First-principles data

A15 Mo<sub>3</sub>Ge by r2SCAN → cell volume per atom 15.1 A^3/atom
MgZrNi intermetallic (P-62m) by SevenNet-0 (machine-learned potential) → cell volume per atom 17.5 A^3/atom
CoPt<sub>2</sub>Al<sub>4</sub> intermetallic (R-3m) by PET-MAD-S 1.6 (machine-learned potential) → cell volume per atom 14.6 A^3/atom
TiNiGa intermetallic (P-62m) by r2SCAN → cell volume per atom 13.6 A^3/atom; vs lab value: volume 14.08 Å³/atom (diffraction)